Formula; Symmetry; System; Functional; Remark; Result; experiment
tetragonal CuMn₂LiP₂; P4̄m2, #115; -; HSE; -; volume 16.0 Å³ per atom; -
hexagonal zirconium(IV) oxide; P6̄2m, #189; -; GGA-PBE; -; "density 6.71 g/cm³; energy above competing phases 147 meV/atom; cohesive energy 7.42 eV/atom"; "ZrO2 (monoclinic baddeleyite, P21/c): density = 5850 kg/m³ (298 K); ZrO2 (monoclinic, P21/c): cohesive energy = 7.63 eV per atom (atomization enthalpy at 298 K, thermochemical cycle)"
monoclinic RuP₂O₇; P2₁, #4; -; r²SCAN; -; net magnetic moment 0.00 μB per atom; -
CaHg2Cl6; Pnnm; -; r2SCAN+rVV10; -; net magnetic moment 0.00 μB per atom; -
CaIr4Be2Zn2; I4/mmm; -; r²SCAN; -; "density 12.16 g/cm³; cohesive energy 4.88 eV/atom; states at Fermi level 0.767 per eV per atom"; -
orthorhombic ZnErRbTe₃; Cmcm, #63; -; r²SCAN; 4f moments left out; net magnetic moment 0.00 μB per atom; -
NbMnSi; P-62m; -; GGA-PBE; -; "largest atomic moment 1.79 μB; magnetisation 0.10 T; size of the spin polarisation at Fermi level 21 %; lead of parallel spins over the best other order -73 meV per magnetic atom"; -
cubic OsCrLaKO₆; F4̄3m, #216; -; r²SCAN; -; calculated least direct gap 1.50 eV; -
orthorhombic CuNi₄YSi₃; Cmcm, #63; -; r²SCAN; -; net magnetic moment 0.00 μB per atom; -
orthorhombic bismuth(III) iodide; Pnma, #62; -; r2SCAN+D4; -; volume 42.1 Å³ per atom; BiI3 (R-3): volume = 42.23 Å³/atom (diffraction)
tetragonal Ti₂MnO₄; P4₁, #76; u: 5.9, double counting: following, kelvin: 600; PBEsol+DMFT at 600 K with U = 5.9 eV; -; magnetic ions' share of the states at the poorer edge of the gap by DMFT, taken as 0 if there is no gap or a wide band sets it 0.0 %; -
rhombohedral Ta₂AgRbO₆; R3, #146; -; r²SCAN; -; formation energy -2.52 eV per atom; -
monoclinic CoMnO₅As; C2/c, #15; -; r2SCAN+U; -; formation energy -1.61 eV per atom; -
CsIF4; I4/mcm; -; GGA-PBE; -; formation energy -1.97 eV per atom; -
tetragonal FeMnF₄; I4₁md, #109; -; r2SCAN+U; -; volume 12.7 Å³ per atom; -
NiNb3S6; P6322; -; r²SCAN; -; formation energy -1.19 eV per atom; -